First-principles data

Crystal  Space group  Functional  Volume [Å³/atom]  measured
C$_{16}$H$_{14}$Ag$_2$CuN$_6$  C2/c  r²SCAN+rVV10  12  -
Cu$_2$Au$_8$Ge  Immm  r2SCAN  17  -
C$_5$H$_9$N$_2$O$_4$P  P2$_1$  r²SCAN+rVV10  9  volume = 9.61 Å³/atom (120 K, diffraction)
Er$_2$Ni$_3$B$_6$  Cmmm  r2SCAN  10  volume = 10.46 Å³/atom (diffraction)
TmAuGe  P6$_3$mc  r2SCAN  20  -
Ca$_2$ScHfP$_4$  P2/m  r2SCAN  21  -
C$_{24}$H$_{30}$Cl$_2$N$_6$Pd  P$\bar{1}$  r²SCAN+rVV10  10  -
Y$_5$Ga$_2$Ge$_2$  Cmce  r2SCAN  25  -
Ba5Rh  Pmma  r2SCAN  51  -
KTlGeO$_4$  P2$_1$/m  r2SCAN  16  -
Ni2Pt3Cu4  C2/m  r2SCAN  13  -
mercuric iodide  I4$_1$/amd  r²SCAN+rVV10  40  volume = 39.67 Å³/atom (200 K, diffraction)
PtTe$_5$  C2/m  r²SCAN+rVV10  29  -
K2SrZn2H8  R-3m  r2SCAN  14  -
Rh4CuGa3  R-3m  r2SCAN  13  -
K$_5$LiBi$_2$  P6$_3$/mmc  r²SCAN+rVV10  42  -
Li₃CeCl₇  Cm  r²SCAN+rVV10  24  -
Ba$_3$YSn$_2$O$_9$  P$\bar{3}$m1  r2SCAN  15  -
Rb$_2$NiAuO$_4$  Cm  r²SCAN+U  21  -
C$_9$H$_{13}$N$_3$OSSn  P2$_1$  r²SCAN+rVV10  11  -
CaSc$_2$Se$_3$  Immm  r2SCAN  22  -
RbNa$_2$Mn$_3$(P$_2$O$_7$)$_2$Cl  C2/c  r²SCAN+U  13  volume = 13.37 Å³/atom (293 K, diffraction)
C$_{17}$H$_{12}$MnNO$_4$  P$\bar{1}$  r²SCAN+rVV10  10  -
Fe$_9$Co$_7$  Pm$\bar{3}$m  r2SCAN  11  -
Y5SbSe4  Immm  r²SCAN+rVV10  25  -
Rb$_3$TbDy$_2$O$_6$  C2/m  r2SCAN  17  -
CsCaNpCl6  P-31c  r²SCAN+rVV10  36  -
Y$_3$Sc$_4$Pt$_4$  Immm  r2SCAN  22  -
TlPbNpBr6  Cc  r²SCAN+rVV10  33  -
NiRh$_3$Zn$_4$  P4/mmm  r2SCAN  13  -
Au$_7$Zn$_2$Ga$_2$  Imm2  r2SCAN  17  -
Ca$_4$RhZn$_3$  Pmm2  r2SCAN  25  -